## Al$_{18}$InAu$_{17}$S$_{36}$ (Amm2, no. 38)
B3LYP results
atomic volume: 20.5 Å³ per atom

## Tl2ZnO2 (Ibam)
r2SCAN meta-GGA results
atomic volume: 19.3 Å³ per atom

## InHf$_{3}$N (Pm$\bar{3}$m, no. 221)
r2SCAN meta-GGA results
atomic volume: 17.6 Å³ per atom

## vanadyl molybdate (VMoO$_{5}$) (Pnma, no. 62)
r2SCANh results
atomic volume: 13.2 Å³ per atom
measured: VMoO5 (P4/n): volume 13.30 Å³/atom (diffraction)

## Ba2LuH3O2 (Cccm)
r2SCAN meta-GGA results
atomic volume: 16.6 Å³ per atom

## V$_{2}$Mn$_{3}$O$_{10}$ (C2/m, no. 12)
r2SCAN+rVV10 results
atomic volume: 13.5 Å³ per atom

## AlAuMnO$_{4}$ (P2/c, no. 13)
r2SCAN+U results
atomic volume: 12.3 Å³ per atom

## ZrHf$_{2}$YN$_{4}$ (R$\bar{3}$m, no. 166)
r2SCAN meta-GGA results
atomic volume: 12.3 Å³ per atom

## tantalum dioxide fluoride (TaO$_{2}$F) (P3$_{1}$21, no. 152)
HSE06 hybrid DFT results
atomic volume: 15.0 Å³ per atom

## AgLi$_{2}$As (Cmcm, no. 63)
r2SCAN+rVV10 results
atomic volume: 17.4 Å³ per atom

## Mo$_{2}$SiO$_{4}$ (Fddd, no. 70)
r2SCAN+U results
atomic volume: 12.3 Å³ per atom

## Fe$_{2}$VO$_{8}$As (Pmmn, no. 59)
r2SCAN+U results
atomic volume: 11.8 Å³ per atom

## magnesium hexafluorostannate (MgSnF$_{6}$) (R$\bar{3}$, no. 148)
r2SCAN+rVV10 results
atomic volume: 12.6 Å³ per atom

## Ru$_{2}$SrAs$_{2}$ (I4/mmm, no. 139)
r2SCAN meta-GGA results
atomic volume: 19.9 Å³ per atom

## B$_{6}$PoO$_{12}$ (R$\bar{3}$, no. 148)
r2SCAN+rVV10 results
atomic volume: 12.1 Å³ per atom

## AlW$_{3}$Hf$_{2}$ (R$\bar{3}$m, no. 166)
r2SCAN meta-GGA results
atomic volume: 17.8 Å³ per atom

## V$_{2}$Ni$_{2}$CuLiO$_{8}$ (C2/m, no. 12)
r2SCAN+rVV10 results
atomic volume: 10.4 Å³ per atom

## CuIrNi$_{6}$ (P$\bar{6}$m2, no. 187)
r2SCAN meta-GGA results
atomic volume: 11.2 Å³ per atom

## K2BeF4 (Pnma)
r2SCAN meta-GGA results
atomic volume: 14.3 Å³ per atom
measured: volume 14.41 Å³/atom (diffraction)

## PaOI$_{3}$ (C2/m, no. 12)
r2SCAN+rVV10 results
atomic volume: 34.3 Å³ per atom

## CaBa$_{3}$O$_{4}$ (Amm2, no. 38)
r2SCAN meta-GGA results
atomic volume: 20.1 Å³ per atom

## V$_{7}$Gd$_{8}$O$_{24}$ (P$\bar{1}$, no. 2)
r2SCAN meta-GGA results
atomic volume: 11.6 Å³ per atom

## Zn2Ga3AlO8 (R-3m)
r2SCAN meta-GGA results
atomic volume: 10.1 Å³ per atom

## Sn$_{4}$Rh (I4$_{1}$/acd, no. 142)
r2SCAN meta-GGA results
atomic volume: 23.2 Å³ per atom